DFT results

crystal, space group, case, method, remark, result, measured
tetragonal Cs3NbO8, I-42m, constrained to the Rb3NbO8 lattice, r2SCAN+D3(BJ), -, calculated energy band gap 3.50 eV, -
hexagonal Fe3Sn2V3, P-6m2, +3% strain applied along the [0001] axis, PBE, -, strain averaged over the two transverse directions -0.797 %, -
CaCl2, Pnnm, on the lattice of CaBr2, PBEsol, -, nearest-neighbor distance averaged over all atoms 2.804 Å; average of the 3 shortest interatomic distances from the Cl site 2.842 Å, -
orthorhombic C4EuRe, Pbam, -, PBE+U, -, maximum atom-resolved spin moment 6.730 μ_B, -
orthorhombic FeHf2KO6, Amm2, -, PBE, -, maximum atom-resolved spin moment 3.848 μ_B, -
PtPdGeSi, P21/m, +1% biaxial strain in the (100) plane, r2SCAN, -, volume per atom 15.8 A^3/atom, -
rocksalt zirconium(III) nitride, Fm-3m, +3% strain applied along the [001] axis, PBEsol, -, ρ 7.262 g/cm^3; nearest-neighbor distance averaged over all atoms 2.266 Å; shortest Zr–X distance (X in the first shell) 2.266 Å; distance from zirconium to the furthest atom in its first coordination sphere 2.344 Å; strain averaged over the two transverse directions -0.451 %, unstrained ZrN (Fm-3m): density = 7.1 g/cm³ (listed as bulk density)
tetragonal CaInP2Rb, P-4m2, biaxially strained by -2.4% in the (001) plane, GW (G₀W₀@PBE), -, calculated lowest direct bandgap 1.877 eV, -
rhombohedral InN2Sc, R-3m, -, PBE, -, lowest zone-center optical phonon frequency (negative if imaginary) 124.4 1/cm, -
trigonal Ge2SiSn, P3m1, biaxially strained by +1.6% in the (0001) plane, PBE, -, a-axis length 4.248 Å; c 20.35 Å; ρ 4.575 g/cm^3; nearest-neighbor distance averaged over all atoms 2.520 Å; shortest Sn–X distance (X in the first shell) 2.633 Å; distance from tin to the furthest atom in its first coordination sphere 2.692 Å, -
orthorhombic CoH3Sn, Cmcm, -, optB86b-vdW, doubtful: it includes the strain energy of another functional's geometry, E_f 0.20 eV per atom, -
rhombohedral MgO5Zn4, R3m, -, MACE-MPA-0 (machine-learned potential), -, modulus of rigidity (Hill average) 43.23 GPa; Hill-averaged Young's modulus 116.5 GPa; second-order elastic constant C11 202.6 GPa; second-order elastic constant C12 97.62 GPa; second-order elastic constant C13 81.87 GPa; second-order elastic constant C33 214.8 GPa, -
zincblende gallium mononitride, F-43m, +1.5% strain applied along the [001] axis, PBE, without LO-TO splitting, highest Γ-point phonon frequency 512 1/cm, unstrained GaN (F-43m): highest zone-centre phonon = 552 cm⁻¹
cubic nickel monoxide, -, -, HSE06, not the ground state, net spin moment 1.00 μB/atom, -
tetragonal BaO6SrZr2, P4/mmm, biaxially strained by +2% in the (001) plane, PBEsol, -, effective mass of electrons 0.50 m₀, -
ScYAl2O6, P-3m1, -, LDA, -, hole effective mass (harmonic mean over directions) 1.138 m₀, -
B2 IrAl, Pm-3m, -, LDA, -, modulus of rigidity (Hill average) 104.3 GPa; Hill-averaged Young's modulus 276.3 GPa; second-order elastic constant C11 348.7 GPa; second-order elastic constant C12 220.0 GPa; second-order elastic constant C44 144.1 GPa, -
tetragonal BST 50/50 (BaSrTi2O6), P4mm, -, SevenNet-l3i5 (machine-learned potential), -, volume per atom 12.9 A^3/atom, -
Pb2SSe, -, "ultrathin sheet, under an in-plane biaxial strain of +1%", HSE06@PBE, -, calculated energy band gap 1.81 eV, -
monoclinic Al4MoNb, P2, at 7.5 GPa, PBE, -, distance from molybdenum to the furthest atom in its first coordination sphere 3.101 Å; volumetric change -5.081 %, -
α-disodium disulfide, P-62m, -, PBE+D3(BJ), -, effective mass of electrons 0.38 m₀, -
rhombohedral Be3MgS2Te2, R3m, -, PBEsol+D3(BJ), -, volume per atom 19.6 A^3/atom, -
tetragonal niobium monophosphide (NbP), I41md, +1.6% strain applied along the [110] axis, PET-OMAD-S (machine-learned potential), -, energy difference ΔE with respect to the unstrained lattice 3.874 meV atom⁻¹; uniaxial stress (tension positive) 5.045 GPa, -
CaPbZr2O6, I-42m, -, MACE-MPA-0 (machine-learned potential), without LO-TO splitting, highest Γ-point phonon frequency 763 1/cm, -
monoclinic GeO4Si, P21, -, B3LYP, -, calculated energy band gap 6.66 eV, -
orthorhombic CoH3Sb, Cmcm, -, rev-vdW-DF2, doubtful, unit-cell edge length b 13.61 Å, -
Ru2IrCuAl2, P4/mmm, -, PBE, -, a-axis length 2.988 Å; c 9.024 Å; ρ 10.55 g/cm^3; nearest-neighbor distance averaged over all atoms 2.587 Å, -
hexagonal osmium (Os), P63/mmc, -1% strain applied along the [11-20] axis, PBEsol, without LO-TO splitting, highest Γ-point phonon frequency 221 1/cm, -
trigonal AlInSb2, P3m1, -, PBEsol, doubtful, volume per atom 31.6 A^3/atom, -
orthorhombic I2OSr2, Cmmm, -, LDA (VWN), -, effective mass of electrons 0.65 m₀, -
Mo2Co3Si, P63/mmc, -, PBE, -, volume per atom 12.1 A^3/atom, -
orthorhombic C4Si3Sn, Amm2, -1.6% strain applied along the [100] axis, PBE, -, calculated lowest direct bandgap 1.230 eV, -